Calculated properties

* Li3Ag3PAs (P3m1): DFT-PBEsol a-axis length 4.387 Å, c-axis lattice parameter 7.816 Å, density 5.740 g/cm^3, average nearest-neighbour interatomic distance 2.567 Å, minimum first-shell distance around Li 2.556 Å, d_max from Li to its first coordination shell 2.979 Å
* Cu4S2SeTe (P3m1): SCAN electronic density of states near the Fermi level (within about 0.2 eV) 0.681 states/eV per atom
* SrSnS3 (P63/mmc): DFT-PBEsol (remark: doubtful) electronic density of states near the Fermi level (within about 0.2 eV) 0.132 states/eV per atom
* Nb5N6 (P63/mcm), -2% biaxial strain in the (11-20) plane: DFT-PBEsol (remark: doubtful) electronic density of states near the Fermi level (within about 0.4 eV) 0.277 states/eV per atom
* Hg4Se3Te (Pmm2): DFT-r2SCAN (remark: without LO-TO splitting) top zone-centre optical mode 166 cm^-1
* Sr2TiRuO6 (P4/mmm), at 6 GPa: DFT-r2SCAN (remark: doubtful) magnetization M 0.20 μ_B/atom
* NiCuIn2 (P2/m), on the lattice of NiAuIn2: DFT-PBEsol theoretical VBM–CBM gap 0.00 eV
* PdNiSi (P3m1): DFT-r2SCAN (remark: doubtful: it relaxed to a cell whose proportions differ from the given one's by over 8%) electronic density of states near the Fermi level (within about 0.2 eV) 0.388 states/eV per atom
* CaMnAsBi (I4/mmm), +4.5% biaxial strain in the (001) plane: MACE-MPA-0 (machine-learned potential) volume per atom 26.4 Å³/atom
* Sc2GeSi (Amm2), +1% biaxial strain in the (001) plane: DFT-PBE volume per atom 19.0 Å³/atom
* CaSi2 (I41/amd): PET-MAD-S 1.6 (machine-learned potential) E_f -0.41 eV per atom; vs expt.: CaSi2 (C12, R-3m): formation enthalpy -151 kJ/mol (298 K)
* Al2PAs (P-4m2): DFT-PBEsol C33 117.3 GPa, C44 55.15 GPa, ν (Hill average) 0.273, Vickers hardness H_V from an empirical formula 6.418 GPa, polycrystalline longitudinal sound velocity 6.663 km/s, polycrystalline shear wave velocity 3.724 km/s
* Cs2AuF4 (I4/mmm), +2.4% biaxial strain in the (001) plane, other dimensions held: DFT-PBEsol average nearest-neighbour interatomic distance 2.413 Å, minimum first-shell distance around Au 2.046 Å, d_max from Au to its first coordination shell 2.399 Å
* TeO2 (P42/mnm): PBE+D3(BJ) (remark: doubtful: it includes the strain energy of another functional's geometry) E_f -0.87 eV per atom; vs expt.: TeO2 (P41212): formation enthalpy -322.7 kJ/mol, or -1.115 eV per atom
* Sc3Al2N5 (C2/m): RPBE (remark: doubtful: it includes the strain energy of another functional's geometry) E_f -1.34 eV per atom
* K6ZnTe4 (P63mc), +2% biaxial strain in the (0001) plane: GLLB-SC electron effective mass m* 0.39 m_e